DFT results

Ga$_{4}$NAs$_{3}$ (space group P3m1, No. 156) by PBE+D4 => volume 20.0 Å3/atom
Cd$_{3}$BeZnSeTe$_{4}$ (space group C222, No. 21) by rSCAN => calculated E$_{gap}$ 1.36 eV
Zr6CN5 (space group P2/m) by SCAN (remark: doubtful: it includes the strain energy of another functional's geometry) => formation enthalpy -1.87 eV per atom
KNa$_{2}$AuO$_{2}$ (space group Imm2, No. 44) by DFT (PBE) => calculated E$_{gap}$ 0.23 eV
chromium diboride (CrB$_{2}$) (space group P6$_{3}$/mmc, No. 194), on the lattice of WB2 by DFT (PBEsol) => incompressibility 138 GPa [expt.: CrB2 (P6/mmm): bulk modulus = 230 GPa (powder, high-pressure X-ray diffraction)]
cubic perovskite barium ruthenate (space group Pm$\bar{3}$m, No. 221), at 4 GPa by DFT (PBEsol) => incompressibility 196 GPa
YScIn$_{2}$N$_{4}$ (space group Pmm2, No. 25), +0.8% uniaxial strain along [100] by optB88-vdW => electron band mass 0.18 m_e
Pb2ZrTiO6 (space group I4/m), +1.5% biaxial strain in the (001) plane by DFT (PBE) (remark: doubtful: the result may have an error that comes from the set-up or the analysis) => electron band mass 0.79 m_e